Computed values

Crystal  Space group  System  Method  Cell volume per atom [Å^3/atom]  measured
Hf2ZrTiN4  Pmm2  -  PET-MAD-S 1.6 (machine-learned potential)  11.3  -
Pb3Se3SnTe  #8  -  PBE  31.5  -
NbS2Se2W  #187  -  GFN1-xTB (tight binding)  17.4  -
MoP4TaV2  #187  -2% biaxial strain in the (0001) plane  PBE  14.0  -
tsumoite (BiTe)  -  -  MACE-MPA-0+D3(BJ) (machine-learned potential)  34.2  volume = 33.94 Å³/atom (diffraction)
SiTi  #65  +3% biaxial strain in the (001) plane  PBE  15.2  -
As2GaIn  #156  -  PBE  26.7  -
SSe2Sn2Te  #156  +2% biaxial strain in the (0001) plane  PBE+D3(BJ)  26.1  -
PdPt3Si4  #6  +2.25% biaxial strain in the (010) plane  PET-OMAD-S (machine-learned potential)  15.0  -
LaO3Sc  #156  -  PBE  14.2  LaO3Sc (Pnma): volume = 13.31 Å³/atom (diffraction)
AsGa2P  #31  -2% biaxial strain in the (001) plane  PET-OMat-S (machine-learned potential)  21.8  -
B8FeMo  #12  -1.5% uniaxial strain along [010]  PBE  7.9  -